Task: estimate the PBEsol+DMFT result for Nb2SiSb3 in P-4m2.
Answer: calculated VBM–CBM gap 0.00 eV

Q: What does PBEsol+D3(BJ) give for MgCdS2 in P-4m2 (-2.4% biaxial strain in the (001) plane)?
A: The E_strain is 3.999 meV per atom and the mean in-plane stress (negative in compression) is -1.192 GPa.

Q: What does r2SCAN give for VCu2Zn in P4/mmm?
A: The average DOS within approximately ±0.2 eV of the Fermi level is 0.680 states/eV per atom, the mean magnitude of the group velocity on the Fermi surface is 4.492 10⁵ m/s, the isotropically averaged Drude plasma energy is 6.372 eV, the free-carrier plasma energy in the ab plane is 7.033 eV, the ħω_p,c is 4.781 eV and the direction-averaged ρλ is 6.826 10⁻¹⁶ Ω m².

Q: What does HSE06 give for Sn2Si2CGe3 in Amm2 (remark: without LO-TO splitting)?
A: The maximum zone-center phonon frequency (no LO-TO splitting) is 544 cm^-1.

Q: What does PBEsol+SOC give for Ba2CuNiO4 in C2/m (ε_biax = -1% in the (001) plane)?
A: The maximum local spin moment is 0.463 μB and the maximum absolute local orbital moment is 0.017 μB.

Task: estimate the HSEsol result for CdInGaSe2Te2 in C2.
Answer: calculated VBM–CBM gap 1.75 eV

Q: What does HSE06 give for ZrMo2N in P4/nmm?
A: The elastic stiffness c33 is 482.9 GPa, the elastic stiffness c44 is 99.09 GPa, the ν_VRH is 0.279, the longitudinal sound speed in the polycrystalline material is 7.110 km s⁻¹, the transverse sound velocity vt of the polycrystalline aggregate is 3.939 km s⁻¹ and the θD from elastic constants is 544.8 K.

Task: estimate the optB88-vdW result for Mg4IrAuSn2 in P-6m2 (remark: doubtful: it includes the strain energy of another functional's geometry).
Answer: enthalpy of formation -0.25 eV atom⁻¹

Q: What does r2SCAN give for cubic pyrochlore Ca2Ta2O7 (uniaxial strain ∥ [111]: -4.5%) (remark: without LO-TO splitting)?
A: The maximum zone-center phonon frequency (no LO-TO splitting) is 975 cm^-1.

Task: estimate the HSE06 result for TlCdRhCl6 in P312 (ε_biax = +1% in the (10-10) plane).
Answer: volume per atom 29.6 Å^3/atom

Q: What does GAM give for WTi5C4Si2 in P3m1 (remark: doubtful: it includes the strain energy of another functional's geometry)?
A: The enthalpy of formation is -0.36 eV atom⁻¹.

Q: What does optB88-vdW give for Mo3W2Ru in P4/mmm?
A: The enthalpy of formation is 0.12 eV atom⁻¹.

Task: estimate the HSE06 result for ScMo2B6 in P6/mmm (remark: doubtful: it includes the strain energy of another functional's geometry).
Answer: enthalpy of formation -0.59 eV atom⁻¹

Q: What does r2SCAN give for SrAg2PtGe in I4mm?
A: The volume per atom is 21.3 Å^3/atom.

Q: What does PET-OMat-S (machine-learned potential) give for Ag2CdSnS2Se2 in Fmm2?
A: The modulus of rigidity (Hill average) is 14.93 GPa, the modulus of elasticity (Hill average) is 40.45 GPa, the ν_VRH is 0.354, the longitudinal sound speed in the polycrystalline material is 3.585 km s⁻¹, the transverse sound velocity vt of the polycrystalline aggregate is 1.703 km s⁻¹ and the θD from elastic constants is 190.2 K.

Task: estimate the HISS result for La2Al2O2Se3S in Pmc2_1.
Answer: calculated VBM–CBM gap 2.89 eV

Q: What does PET-MAD-S 1.6 (machine-learned potential) give for Y6Cd2AlIn3 in I4mm (remark: without LO-TO splitting)?
A: The maximum zone-center phonon frequency (no LO-TO splitting) is 227 cm^-1.

Q: What does r2SCAN+D3(BJ) give for InAl2B2As5 in R3m?
A: The volume per atom is 20.0 Å^3/atom.

Task: estimate the r2SCAN result for Fe6In5Pb in Immm.
Answer: enthalpy of formation 0.10 eV atom⁻¹

Task: estimate the HSE06 result for Zr3CoNi2Ga3 in P-62m.
Answer: enthalpy of formation -0.59 eV atom⁻¹

Q: What does PBEsol+DMFT give for A15 Mo3Si?
A: The max. long-lived d moment (PM state) is 0.053 μB, the max. d-shell μ_inst is 1.740 μB and the quasiparticle mass enhancement is 1.093.

As measured, V2O3 (R-3c) has a formation enthalpy of -1218.8 kJ/mol (hexagonal, 298 K).
Task: estimate the BLYP result for corundum-type V2O3 in R-3c (remark: doubtful: it includes the strain energy of another functional's geometry).
Answer: enthalpy of formation -2.49 eV atom⁻¹

Q: What does HSE12+SOC give for KAgZrF6 in P312 (external pressure of 5 GPa)?
A: The volume per atom is 16.0 Å^3/atom.

Q: What does PET-OMat-S (machine-learned potential) give for Au2AgNiIn2 in C2 (ε_biax = +2% in the (010) plane)?
A: The lowest optical phonon frequency at Γ (imaginary shown as negative) is 31.78 cm^-1.

Task: estimate the MS2 result for ScCuNiSn in F-43m.
Answer: calculated VBM–CBM gap 0.00 eV

Task: estimate the DD-r2SCANH result for CuAlO2 in Pna2_1.
Answer: calculated minimum direct band gap 2.628 eV

Task: estimate the SevenNet-l3i5 (machine-learned potential) result for ScTiZr6Cu4 in I4mm (+1.2% biaxial strain in the (001) plane).
Answer: volume per atom 19.0 Å^3/atom

Q: What does HSE06 give for InGaAlN3 in P3m1 (+2% [0001] uniaxial strain, lateral dimensions fixed)?
A: The calculated VBM–CBM gap is 1.76 eV.

Q: What does GW (G0W0 from r2SCAN) give for HgGa4P4Se in R3m?
A: The calculated VBM–CBM gap is 1.63 eV.

In experiments on AgInSe2 (I-42d), the volume is 27.27 Å³/atom (diffraction).
Q: What does HSE06 give for AgInSe2 in Pmn2_1?
A: The volume per atom is 28.7 Å^3/atom.

Q: What does AM05 give for Cs5HBr4 in C2/m (remark: doubtful: it includes the strain energy of another functional's geometry)?
A: The enthalpy of formation is -1.47 eV atom⁻¹.

Q: What does MACE-MPA-0 (machine-learned potential) give for Sr2OTe in P4/nmm?
A: The volume per atom is 27.8 Å^3/atom.